compound  space group  case  functional  remark  result  experimental value
La2Pd2Pb  P4/mbm  -  PET-MAD-S 1.6 (machine-learned potential)  -  lowest optical phonon at the zone centre (negative if imaginary) 45.47 cm⁻¹  -
Sc2MnSiN4  P-6m2  -  PET-OMat-S (machine-learned potential)  -  formation energy -0.84 eV/atom  -
InGaAl2O6  Cm  -  DFT (PBEsol)  doubtful: it includes the strain energy of another functional's geometry  formation energy -2.33 eV/atom  -
Ga3AlP3As  Cm  +3% uniaxial strain along [010], other dimensions held  HSE06@PBE  -  calculated band gap 1.98 eV  -
STO (SrTiO3)  P63/mmc  -1% axial strain in the [1-100] direction  DFT (r2SCAN)  -  volume 12.3 Å³/atom  unstrained SrTiO3 (Pm-3m): volume = 11.91 Å³/atom (diffraction)
RuNb3O8  Immm  in the unit cell of HfNb3O8  DFT (PBEsol)  -  calculated band gap 0.00 eV  -
Cd4Se3Te  P3m1  (0001) in-plane biaxial strain of +2.4%  DFT (PBEsol)  doubtful: the gap is so narrow that the bands may be crossed or inverted  calculated band gap 0.07 eV  -
HfTiSe2Te2  P2/m  -  MACE-MPA-0 (machine-learned potential)  -  lowest optical phonon at the zone centre (negative if imaginary) 62.10 cm⁻¹  -
nickeline (NiAs)  P63/mmc  -3% biaxial strain in the (0001) plane  DFT (PBE)  -  density of states within about 0.2 eV of the Fermi level 0.524 states/eV per atom; mean in-plane stress, positive in tension -6.720 GPa  -
HfWO5  Pm  under biaxial strain of +4.5% in the (100) plane, other dimensions fixed  DFT (PBEsol)  -  energy relative to the unstrained cell 54.18 meV/atom; mean in-plane stress, positive in tension 13.96 GPa  -
Mg2SnPCl3  P4/mmm  -  DFT-LDA  -  formation energy -1.17 eV/atom  -
anatase hafnia  I41/amd  (001) in-plane biaxial strain of +1%  DFT (PBEsol)  -  strain normal to the (001) plane -1.225 %  -
Ti2Pb3C3Sn2  R3m  -  DFT (r2SCAN)  -  density of states within about 0.2 eV of the Fermi level 0.443 states/eV per atom; spin polarisation near the Fermi level 45.15 %; largest spin moment on one atom 1.494 μB  -
CoCuAl2  R3m  -  DFT (PBE)  doubtful  net magnetic moment 0.24 μB/atom  -
boron antimonide (BSb)  -  ultrathin sheet  WC  -  mean in-plane Young's modulus of the sheet 86.64 N/m  -
Co3ZnF8  P2/m  +1.5% uniaxial strain along [010]  DFT (PBE)  -  largest spin moment on one atom 2.706 μB; energy relative to the unstrained cell 0.909 meV/atom; uniaxial stress, positive in tension 1.736 GPa  -
Cs2SnI6  Fm-3m  +1% uniaxial strain along [111]  PBE+D3(BJ)  -  calculated band gap 0.27 eV  -
CuAu-ordered copper indium diselenide  -  -  DFT (PBEsol)  -  formation energy -0.41 eV/atom  CuInSe2 (I-42d): formation enthalpy = -200 kJ/mol
Y2MnSe4  Fd-3m  -  MACE-MPA-0 (machine-learned potential)  -  formation energy -1.49 eV/atom  -
SnBiSbSe4  -  ultrathin sheet  DFT (PBEsol)  doubtful  ionization energy 5.41 eV  -
MgZn2Te3  Imm2  -  DFT (r2SCAN)  -  hole mass (harmonic mean over directions) 0.297 m_e  -
GeGaSbS4  I-4m2  -  DFT (PBE)  -  density 4.298 g/cm³; mean distance to the nearest neighbour 2.507 Å; lattice constant a 5.392 Å; lattice constant c 10.43 Å; mean distance from the Ga site to its 6 nearest neighbours 2.600 Å  -
Co5Ni3SiGe3  P3m1  -  DFT (PBEsol)  -  lattice constant a 3.928 Å; lattice constant c 9.919 Å; density 8.979 g/cm³; mean distance to the nearest neighbour 2.330 Å; shortest distance from Si to its first shell of neighbours 2.274 Å; longest distance from Si to its first shell of neighbours 2.600 Å  -
NbMo3Se8  Pmm2  -  r²SCAN+D3(BJ)  -  longest distance from Nb to its first shell of neighbours 2.578 Å  -
ZrTiS4  P-3m1  -  PBE+D3(BJ)  -  lattice constant a 3.510 Å; lattice constant c 11.22 Å; density 3.708 g/cm³; mean distance to the nearest neighbour 2.488 Å; shortest distance from Ti to its first shell of neighbours 2.443 Å; longest distance from Ti to its first shell of neighbours 2.443 Å  -
TaNb2N3  Cm  -  DFT (r2SCAN)  -  volume 10.8 Å³/atom  -
CdHgSe2  P-4m2  -3% biaxial strain in the (001) plane  DFT (PBE)  -  strain normal to the (001) plane 4.171 %  -
BaSrTiSnO6  P4mm  -  rigid-ion Morse (force field)  -  volume 13.1 Å³/atom  -
tungsten disulfide (WS2)  P63/mmc  (0001) in-plane biaxial strain of +1.2%  PBE+D3(BJ)  without LO-TO splitting  highest zone-center phonon frequency 434 cm-1  unstrained WS2 (P63/mmc): highest zone-centre phonon = 438.3 cm⁻¹ (powder, 300 K, infrared reflectance)
H2NbBiO6  R-3  -  DFT (PBE)  doubtful: it includes the strain energy of another functional's geometry  formation energy -1.23 eV/atom  -
TiSi3O8  Immm  in the unit cell of SnSi3O8  DFT (r2SCAN)  -  calculated smallest direct gap 2.051 eV  -
ZrAsBr  -  sheet, +1.2% uniaxial strain in its plane, at right angles to a shortest lattice vector  DFT (PBE)  -  calculated band gap 1.62 eV  -